Computed values

| Formula | Symmetry | experimental value | Theory | Remark | Computed band gap [eV] |
|---|---|---|---|---|---|
| tetragonal PrTaO4 (praseodymium orthotantalate) | I41/amd | - | HSE06 | 4f levels left out | 6.1 |
| orthorhombic SnTi2PbO6 | Amm2 | - | G0W0 with spin-orbit coupling | - | 3.0 |
| orthorhombic Hf2CuTlSe5 | Cmcm | - | DD-r2SCANH with spin-orbit coupling | - | 1.4 |
| orthorhombic Zr3Sr4O10 | Pbca | - | HSE06 | - | 5.3 |
| half-Heusler ScPtSb | F-43m | - | HSE06 | - | 1.0 |
| zinc-blende cadmium telluride | - | band gap = 1.45 eV (bulk) | HSE06 | - | 1.5 |
| orthorhombic SnZnP14 | Pnma | band gap = 1.6 eV | HSE06 | - | 1.9 |
| pyrite-type palladium diantimonide | - | band gap = 0 eV (a metal, no gap) | r2SCAN+rVV10 | - | 0.0 |
| triclinic Tm8Pb15GeSb8O48 | P1 | - | r2SCANh | 4f levels left out | 3.7 |
| triclinic Al7Ag8SbO16 | P1 | - | r2SCANh | - | 2.3 |
| orthorhombic KGe3As3 | Pnma | - | G0W0 with spin-orbit coupling | - | 1.7 |
| rhombohedral InSc3S6 | R3 | - | r2SCAN | - | 1.8 |